Computed values

According to hybrid DFT (HSE06), monoclinic (P21/c) ZrO2 with La on 6.25% of the cation sites, Ti on 3.12% of the cation sites and compensating vacancies on 1.56% of the O sites (stress-free, one quasi-random Zr29La2TiO63 cell) (remark: not checked against measurements) has a calculated Eg (counting any defect levels) of 4.49 eV. According to HSE06 on r2SCAN+rVV10 geometries, the 180° domain wall on (11-20) in wurtzite BeO (the armchair inversion boundary) (remark: not checked against measurements; small changes of the gap are unreliable) has a calculated Eg (of a single domain, on the supercell's k-mesh) of 9.65 eV, a calculated Eg (with the walls, on the supercell's k-mesh) of 9.55 eV, a VBM position relative to the single-domain VBM of 0.08 eV and a conduction band edge relative to a single domain's of -0.02 eV. As measured, Nb3Br8 (R-3m) has an optical gap of 0.37 eV (layer-dimerized low-temperature phase, single crystal, FTIR transmission spectroscopy). At the rev-vdW-DF2 level, beta-Nb₃Br₈ (remark: open d shells are described poorly without a U; on a k-mesh that can miss the band edges) shows a calculated Eg of 0.15 eV. According to r2SCAN+rVV10, the 180° domain wall on (100) in polar orthorhombic (Pca21) HfO₂ (with the tetragonal pattern kept and the polar layers in register, strained across the polar axis by -1.5% along a and 0% along b) (remark: not checked against measurements) has a calculated Eg (of a single domain, on the supercell's k-mesh) of 4.98 eV, a calculated Eg (with the walls, on the supercell's k-mesh) of 4.76 eV, a VBM position relative to the single-domain VBM of 0.07 eV and a conduction band edge relative to a single domain's of -0.14 eV. At the DFT (PBEsol) level, Gd-substituted Ga₀.₇₅Sc₀.₂₅N in the layered hexagonal phase, kept flat, with Gd at 12.5% cation-site occupancy (stress-free, one quasi-random Ga30Sc12Gd6N48 cell) (remark: the same calculation in HSE06 missed its lab check; 4f levels left out) shows a calculated Eg (counting any defect levels) of 1.33 eV. According to r2SCAN+rVV10, P21/c-phase HfO₂ doped with tungsten (12.5% of cation sites), charge-balanced by cation vacancies (6.25% of cation sites) (stress-free, one quasi-random Hf26W4O64 cell) (remark: not checked against measurements) has a calculated Eg (counting any defect levels) of 3.04 eV. According to DFT (r2SCAN), Na-Al codoped zincblende ZnO with 16.7% and 16.7% of the cations replaced, respectively (stress-free, one quasi-random Zn32Na8Al8O48 cell) (remark: the same calculation in HSE06 missed its lab check) has a calculated Eg (counting any defect levels) of 1.45 eV. At the hybrid DFT (HSE06) level, tetragonal P42/nmc HfO₂ co-doped with Al on 3.12% of cation sites and F on 1.56% of anion sites (stress-free, one quasi-random Hf31AlO63F cell) (remark: not checked against measurements; the tetragonal cell is distorted, and is tetragonal only on average) shows a calculated Eg (counting any defect levels) of 6.25 eV. According to DFT (r2SCAN), B-substituted AlN in the layered hexagonal phase, kept flat, with B at 16.7% cation-site occupancy (clamped to the wurtzite phase's (0001) plane at +3% biaxial strain, one quasi-random Al40B8N48 cell) (remark: the same calculation in HSE06 missed its lab check) has a calculated Eg (counting any defect levels) of 3.81 eV. According to HSE06 on r2SCAN+rVV10 geometries, rock salt GaN with Sc on 4.17% of the cation sites (stress-free, one quasi-random Ga46Sc2N48 cell) (remark: this method missed its lab check) has a calculated Eg (counting any defect levels) of 1.94 eV. According to r2SCAN+rVV10, co-substituted antipolar Pbca-ZrO₂ with Y at a cation fraction of 6.25% and F at an anion fraction of 3.12% (stress-free, one quasi-random Zr30Y2O62F2 cell) (remark: not checked against measurements) has a calculated Eg (counting any defect levels) of 4.34 eV. At the hybrid DFT (HSE06) level, wurtzite Ga0.75Sc0.25N with Lu on 8.33% of the cation sites (stress-free, one quasi-random Ga32Sc12Lu4N48 cell) (remark: this method missed its lab check) shows a calculated Eg (counting any defect levels) of 3.53 eV.